PET-OMAD-S (machine-learned potential) predicts that In₃GaSbP₃ (R3m) (-0.5% (0001) biaxial strain) (remark: without LO-TO splitting) has a highest phonon wavenumber at q = 0 (without LO–TO splitting) of 307 cm⁻¹.

CHGNet 0.3.0 (machine-learned potential) predicts that a nanosheet of Bi₂Te₃ (dibismuth tritelluride) (remark: without LO-TO splitting) has a highest phonon wavenumber at q = 0 (without LO–TO splitting) of 95 cm⁻¹.

PBEsol predicts that ZnAl₂ (P3̄m1) (remark: without LO-TO splitting) has a highest phonon wavenumber at q = 0 (without LO–TO splitting) of 276 cm⁻¹.

PBE gives tetragonal BaTiO3 (P4mm) (remark: without LO-TO splitting) a highest phonon wavenumber at q = 0 (without LO–TO splitting) of 572 cm⁻¹. Measurements on it find a highest zone-centre phonon of 520 cm⁻¹ (tetragonal perovskite, powder, 300 K, Raman spectroscopy).